hexagonal Ni6Si2B in P-62m was studied in r2SCAN meta-GGA, where its G-modulus equals 87 GPa and its elastic modulus equals 233 GPa. Within G0W0 with the Bethe-Salpeter equation (from r2SCAN), triclinic C16H12N2ClF in P-1 is found to have a computed optical band gap (G0W0-BSE) of 3.03 eV, a lowest G₀W₀-BSE excitation energy at Q = 0 of 3.03 eV, a computed excitonic binding energy entering the optical bandgap of 1.06 eV and a lowest singlet exciton binding energy based on G0W0 quasiparticle energies of 1.06 eV. monoclinic Nb3H2 in C2/m was studied in r2SCAN meta-GGA, where its mass loss as H2 in the first decomposition step equals 0.72 %. The (10-1) surface of MnFe4Ge6 in C2 was studied in r2SCAN meta-GGA, where its surface energy γ equals 1.22 J/m2. Within r2SCAN meta-GGA, tetragonal CaNi4P3 in P4/mmm is found to have a G-modulus of 74 GPa and an elastic modulus of 190 GPa. trigonal Mg2Al2Se3S2 in P-3m1 was studied in r2SCAN meta-GGA, where its density ρ equals 3.31 g/cm³, its signed distance to the hull of all other phases (positive above) equals 2 meV atom⁻¹ and its energy of cohesion equals 4.00 eV atom⁻¹. rhombohedral Ba3N2 in R-3c was studied in HSE06 hybrid DFT, where its computed E_g equals 0.81 eV. rhombohedral Sc2HfN2 in R-3m was studied in r2SCAN meta-GGA, where its maximum magnetic moment on an individual atom equals 0.15 μB, its saturation magnetic polarisation J_s equals 0.00 T, its magnitude of the spin polarisation P at the Fermi energy equals 0.00 % and its ferromagnetic stabilization energy relative to the lowest competing magnetic order equals -24.6 meV per magnetic atom. Within r2SCAN meta-GGA, tetragonal CaGeTe2 in P4/mmm is found to have a density ρ of 5.12 g/cm³ and an energy of cohesion of 3.53 eV atom⁻¹. olivine-type LiCaAsO4 was studied in r2SCAN meta-GGA, where its ΔE_f equals -2.33 eV atom⁻¹. Experiment gives SrVO3 (Pm-3m) a volume of 11.33 Å³/atom (diffraction). tetragonal SrVO3 in P4/mbm was studied in r2SCAN+U, where its average volume per atom equals 11.5 Å3/atom. tetragonal MgAl in P4/mmm was studied in r2SCAN meta-GGA, where its ΔE_f equals 0.01 eV atom⁻¹. Within r2SCAN meta-GGA, monoclinic Sc5S2 in C2/c is found to have a magnetic moment of 0.00 μ_B/atom. The (11-21) surface of trigonal In2BiSe in P-3m1 was studied in r2SCAN+rVV10, where its surface energy γ equals 0.44 J/m2. When ZrC (Fm-3m) is measured, the volume is 12.98 Å³/atom (298 K, diffraction). Within r2SCAN meta-GGA, cubic ZrC is found to have an average volume per atom of 13.1 Å3/atom. The (151) surface of orthorhombic V5Co in Cmmm was studied in r2SCAN meta-GGA, where its surface energy γ equals 2.86 J/m2. V8MoTc2 in C2/m was studied in r2SCAN meta-GGA, where its ΔE_f equals -0.25 eV atom⁻¹. The (100) surface of cubic HgFe2O4 in Fd-3m was studied in r2SCAN meta-GGA (remark: may be polar), where its surface energy γ equals 0.86 J/m2. cubic VCo in Pm-3m was studied in r2SCAN meta-GGA, where its magnetic moment equals 0.98 μ_B/atom. Within r2SCAN meta-GGA, the (001) surface of orthorhombic Rb3Ga2As2 in Immm is found to have a surface energy γ of 0.17 J/m2. Within r2SCAN+rVV10, monoclinic Ag2SiS3 in P21/c (remark: the crystal is unstable) is found to have a reaction energy for loss of solid sulfur of 0.48 eV per S atom. Within r2SCAN meta-GGA, Sr3Ir2O7 in P2/c is found to have a G-modulus of 53 GPa and an elastic modulus of 143 GPa. L21 Co2FeSi was studied in r2SCAN meta-GGA, where its density ρ equals 7.63 g/cm³, its signed distance to the hull of all other phases (positive above) equals -43 meV atom⁻¹, its energy of cohesion equals 5.11 eV atom⁻¹ and its density of states at the Fermi energy equals 0.17 per eV per atom. tetragonal MnNi6Al in P4/mmm was studied in r2SCAN meta-GGA, where its average volume per atom equals 11.1 Å3/atom.